DFT results

| Crystal | Space group | Case | Method | Remark | Result | experimental value |
|---|---|---|---|---|---|---|
| SrGaAl₂Si | P3̄m1 | gold replacing gallium, substituted fraction x = 1/8 | DFT (r2SCAN) | - | lattice parameter a 4.182 Å; cell parameter along the c axis 15.34 Å; ⟨d_NN⟩ (dopant site, 4-fold coordination) 2.578 Å; volumetric strain based on volume per atom -0.005 % | - |
| TaNb₂N₃ | - | (101̄0)-oriented film, thickness ≈ 7 Å, indexed as {11-20} in the underlying hexagonal cell | DFT-PBE | - | computed bandgap 0.0 eV | - |
| (010) monoclinic LiBO₂ surface | - | 4.4 Å thick film | DFT-PBEsol | - | electron affinity 2.1 eV | - |
| Na2ZnSnO4 | C2/m | - | DFT-PBE | - | lattice parameter a 11.06 Å; unit-cell edge length b 3.183 Å; cell parameter along the c axis 5.506 Å; volumetric mass density 5.114 g cm⁻³; ⟨d_NN⟩ 2.193 Å; mean bond length at the Sn site for 6-fold coordination 2.127 Å | - |
| ordered Al₀.₇₅Ga₀.₂₅As | P4̄3m | - | DFT (r2SCAN) | doubtful: it includes the strain energy of another functional's geometry | formation energy -0.6 eV/atom | - |
| HfPtS₄ | P2/m | two-dimensional (2D) nanosheet, 1L nanosheet | PBE+D3(BJ) | - | thickness d from the bottommost to the topmost atom 2.977 Å; lattice parameter a 3.584 Å; unit-cell edge length b 5.898 Å | - |
| (100) TlGaSe₂ surface | I4/mcm | 7.8 Å thick film | DFT (LDA) | - | surface energy γ 0.3 J m⁻² | - |
| (100) TiNbSi₂ surface | Immm | 3.6 Å thick film | DFT-PBE | - | surface energy γ 1.9 J m⁻² | - |
| Cu2Sb-type MnAlGe | - | - | DFT-PBEsol | - | computed bandgap 0.0 eV | band gap 0 eV (metallic, no gap) |
| SiO₂ | Ima2 | neutral silicon vacancy, periodic cell with 36 atoms | DFT-PBE | - | net spin magnetization integrated over the cell 3.999 Bohr magnetons | - |
| SnPtS₂Se₂ | Pm | - | DFT (r2SCAN) | - | electron effective mass m* 0.71 m₀ | - |
| Mo2SSe3 | P3m1 | - | HSE06@PBE | - | computed max. energy gap near E_F 1.267 eV; computed HOMO-LUMO gap 1.267 eV | - |